Computed values

PbF4 (space group I4/mmm) was studied in PBE+D3(BJ), where its mean atomic volume equals 15.6 Å^3/atom. Experiment gives it a volume of 14.48 Å³/atom (diffraction).
Within DFT-LDA, ordered SrZr0.5Ti0.5O3 (space group P4/mmm) is found to have a heat of formation of -3.59 eV/atom.
Within PBE+D3(BJ), As substituting for Se (site 4 of 5) in Hf3SSe5 (space group P3m1) (20% As) (remark: doubtful) is found to have a net magnetic moment of the simulation cell (spin only) of 0.109 μ_B and a maximum atom-resolved spin moment of 0.043 μ_B.
Within DFT (PBEsol), a neutral Co vacancy in CrCo3Si4 (space group R3) (32-atom cell) (remark: doubtful) is found to have a net magnetic moment of the simulation cell (spin only) of 2.342 μ_B.
The (001) surface of Au (space group Fm-3m) (12.2 Å film) was studied in EAM (force field), where its surface formation energy equals 0.92 J/m². In the lab, Au (Fm-3m) shows a mean surface energy of 1.41 J/m² (near melting point).
A substitutional Sb impurity at the Sn site (Sb_Sn) in CdSnTe3 (space group R3m) (14.3% Sb substitution) was studied in r2SCAN meta-GGA, where its lattice constant a equals 4.349 angstrom, its c equals 28.07 angstrom, its average nearest-neighbor distance at the 6-coordinate dopant site equals 3.111 angstrom and its relative variation of the volume per atom equals 0.178 %.
Within r2SCAN meta-GGA, PtAu (space group R-3m) is found to have a density of states N(E) averaged over approximately EF ± 0.4 eV of 0.588 states/eV per atom.
H16AsP3F4 (space group Cm) was studied in SevenNet-l3i5+D3(BJ) (machine-learned potential), where its H4PF–H4AsF mixing energy (P63mc endmembers as reference) equals -0.183 meV per atom.
A (001) film of TiSi (about 10 Å thick) was studied in DFT (PBE), where its theoretical band-gap energy equals 0.00 eV.
Within HSEsol, F substituting for O (next to 4 Y) in Y3ScO6 (space group P3m1) (1 in 18) (remark: doubtful) is found to have a net magnetic moment of the simulation cell (spin only) of 0.000 μ_B and a maximum atom-resolved spin moment of 0.000 μ_B.
Within DFT (PBEsol), Ti4CN (space group F222) is found to have a density of states N(E) averaged over approximately EF ± 0.4 eV of 0.584 states/eV per atom and a Ti2N–Ti2C mixing energy (I41/amd endmembers as reference) of -8.087 meV per atom.
the TiNbGe4 (110) surface (space group F222) (film thickness 6.5 Å) was studied in DFT (PBEsol), where its surface formation energy equals 1.64 J/m².
A substitutional Si impurity at the Ga site (Si_Ga) in ordered In0.5Ga0.5S (space group R3m) (1 out of 7) was studied in PBE+D3(BJ), where its theoretical width of the largest electronic gap close to EF equals 0.815 eV and its theoretical energy gap between occupied and unoccupied states equals 0.000 eV.
Within LAK, Pb substituting for Al in Ti2CuAl (space group P4/mmm) (25% Pb) is found to have a density of states N(E) averaged over approximately EF ± 0.4 eV of 0.964 states/eV per atom.
Within DFT (PBE), B2 RhAl (space group Pm-3m) is found to have a density of states N(E) averaged over approximately EF ± 0.2 eV of 0.297 states/eV per atom and an average band velocity magnitude at EF of 5.407 10⁵ m/s.
A neutral Al-on-In antisite defect (Al_In) in ordered In0.5Al0.5N (space group Pmc21) (cell size N_atoms = 32) was studied in DFT (PBE), where its average outward relaxation of the first-neighbor shell around the defect equals -0.211 angstrom and its largest displacement of a host atom equals 0.220 angstrom.